Calculated properties

* Ga3AlN4 in I-42m: r²SCAN calculated VBM–CBM gap 2.78 eV [observed: Al0.25Ga0.75N (alloy, amorphous): optical gap = 4.1 eV (film, from transmission cutoff near 300 nm, UV-visible transmission)]
* AlGe2Sb in I-42d, +1.6% biaxial strain in the (001) plane, other dimensions held: HISS calculated VBM–CBM gap 0.94 eV
* CuInSSe in I212121, -2.25% uniaxial strain along [001], other dimensions held: B3PW91 calculated VBM–CBM gap 1.32 eV [observed: unstrained CuInSSe (alloy, I-42d): band gap = 1.2 eV]
* YScAlN₃ in P3m1, +0.8% strain applied along the [11̄00] axis: LC-ωPBE calculated VBM–CBM gap 6.16 eV
* PtNi₄ in I4/m, uniaxial ε_[110] = -4.5%, ε_⊥ = 0: HSE06 calculated VBM–CBM gap 0.00 eV
* Ba2MgB2O6 in R-3m: HSE06 calculated VBM–CBM gap 6.61 eV
* Al2In2PAsSb2 in Cm, -0.5% uniaxial strain along [100]: HISS calculated VBM–CBM gap 0.81 eV
* MgBi2Te4 in R-3m, +2.4% shear strain between [0001] and [1-100]: HSE06+D3(BJ) calculated VBM–CBM gap 0.91 eV
* VAu₃ in P4/mmm: HISS (remark: not the ground state; doubtful) calculated VBM–CBM gap 0.00 eV
* wurtzite-kesterite Cu₂ZnSiS₄, uniaxial ε_[100] = +2%, ε_⊥ = 0: DD-RSH-CAM calculated VBM–CBM gap 3.57 eV [observed: unstrained Cu2ZnSiS4 (wurtz-stannite, Pmn21): band gap = 2.97 eV (300 K, indirect)]
* BaLaCu2Ge2 in P-3m1: LDA calculated VBM–CBM gap 0.00 eV
* PbAt₂ in P6₃mc, -1.2% strain applied along the [112̄0] axis: HSE06 calculated VBM–CBM gap 2.11 eV